We ran HSE06 on Cu2Y3CsTe6 (C2/m, monoclinic) and found that its theoretical band gap is 1.1 eV.
When CaNaBr3 (R-3, rhombohedral) is calculated with HSE06, the theoretical band gap is 5.8 eV.
We ran r²SCAN+U on V3Ca5O12 (Pnma, orthorhombic) and found that its theoretical band gap is 0.0 eV.
When Y3Sr2Ba4Sb3O18 (P1, triclinic) is calculated with HSE06, the theoretical band gap is 5.7 eV.
We ran HSE06 on Ag4Mg9La11 (Cmmm, orthorhombic) and found that its theoretical band gap is 0.0 eV.
We ran HSE06 on LiScF4 (Pbcn) and found that its theoretical band gap is 8.9 eV.
When Zn3Pa (P63/mmc, hexagonal) is calculated with r2SCAN, the theoretical band gap is 0.0 eV.
We ran r2SCAN on Ir3CaSi2 (Imma, orthorhombic) and found that its theoretical band gap is 0.0 eV.
When Ni3Co3Fe (I4mm, tetragonal) is calculated with r2SCAN, the theoretical band gap is 0.0 eV.
We ran DD-RSH-CAM on Sc2TiO5 (Cmcm) and found that its theoretical band gap is 6.5 eV.
We ran r2SCAN on beta-copper(I) iodide (P63mc, hexagonal) and found that its theoretical band gap is 1.7 eV. Experimentally, CuI (F-43m) has a band gap of 2.95 eV.
We ran HSE06 on arsenic (As) (I213, cubic) and found that its theoretical band gap is 1.2 eV. In the lab, As (grey amorphous) shows a band gap of 1.2 eV (300 K).